First-principles data

Formula	Symmetry	Case	expt.	Method	Result
hcp iron	-	applied [11-20]–[1-100] shear of +1.2%	-	r²SCAN	density of states within about 0.2 eV of the Fermi level 1.142 states/eV per atom; mean Fermi velocity 3.752 10⁵ m/s; energy relative to the unstrained cell 0.920 meV/atom; shear stress 2.461 GPa
InGeBi	Cm	-	-	r²SCAN	energy of formation 0.18 eV/atom
CsRbV2N4	F-43m	-	-	BLYP	energy of formation -0.85 eV/atom
Pt3Mg7	Im-3m	-	-	MACE-MPA-0 (machine-learned potential)	longitudinal speed of sound in a polycrystal 3.893 km/s; transverse speed of sound in a polycrystal 1.867 km/s; elastic Debye temperature 229.8 K
tin(II) bromide	P-3m1	with the lattice vectors of GeBr2	unstrained SnBr2 (Pnma): band gap 3.4 eV	DD-RSH-CAM	computed band gap 2.61 eV
Sc2Co3Ir3B4	P6/mmm	applied [1-100]–[0001] shear of +3.38%	-	PBEsol+DMFT	largest lasting moment of a d shell in the paramagnet 0.268 μB; largest instantaneous moment of a d shell 1.427 μB; mass enhancement of the quasiparticles 1.315
cubic sodium selenoantimonate	-	under an applied pressure of 1.5 GPa	Na3SbSe4 (I-43m) at ambient pressure: volume 26.38 Å³/atom (diffraction)	LDA	volume 23.2 Å³/atom
Y5AsSe4	Immm	-	-	AM05	density of states within about 0.2 eV of the Fermi level 0.457 states/eV per atom
PtTe	P6_3/mmc	with the lattice vectors of MgTe	-	HSE	density of states within about 0.2 eV of the Fermi level 0.555 states/eV per atom; mean Fermi velocity 6.134 10⁵ m/s
YAgCuSn	F-43m	-	-	HSE12s	computed band gap 0.00 eV
SrY2S3	P-3m1	P-3m1 order with 17% unlike pairs	-	GGA-PBEsol	energy of formation -2.16 eV/atom
NbMoSnC	P-3m1	-	-	r²SCAN	density of states within about 0.2 eV of the Fermi level 0.546 states/eV per atom
PbCd2SnTe4	Pmmm	-	-	mBEEF	energy of formation -0.31 eV/atom
ordered Sn0.25Ge0.75Se	Pmmm	-	-	r²SCAN	energy of formation -0.19 eV/atom
Cr2NiAg	P4/mmm	-	-	LDA	magnetocrystalline anisotropy per volume (positive for an easy axis) 0.304 MJ/m³; orbital moment of the most magnetic element -0.004 μB; Poisson's ratio (Hill average) 0.292
LiZn2AlSe4	I-4	-	-	HSE	computed band gap 3.02 eV
Ti5Al11	P4mm	uniaxial strain ε = +1.2% along [110]	-	BEEF-vdW	density of states within about 0.4 eV of the Fermi level 0.492 states/eV per atom; energy relative to the unstrained cell 1.350 meV/atom; uniaxial stress, positive in tension 2.404 GPa
GeTiO3	P4mm	-	-	SevenNet-l3i5 (machine-learned potential)	volume 13.6 Å³/atom
Ca3Au2Zn2Sb4	P-3m1	biaxial ε_∥ = +1.2%, (0001) plane	-	r²SCAN	strain normal to the (0001) plane -0.836 %
ordered CdPb2I5.5Br0.5	Pm	-	-	r2SCAN+rVV10	lowest optical phonon at the zone centre (negative if imaginary) 12.47 cm⁻¹
Cd2Zn4S5Te	P3	-	-	GLLB-SC	hole mass (harmonic mean over directions) 0.434 m_e
TaCoNi2	Amm2	-	-	RPA@r2SCAN	energy of formation -0.25 eV/atom
SrCaIr3Rh	R-3m	R-3m ordering, 25% unlike pairs	-	PET-OMat-S (machine-learned potential)	energy of formation -0.35 eV/atom
Ir3Te4	R-3m	+1.6% (11-20) biaxial strain, out-of-plane dimension fixed	-	GGA-PBEsol	density of states within about 0.2 eV of the Fermi level 0.868 states/eV per atom; mean in-plane stress, positive in tension 2.135 GPa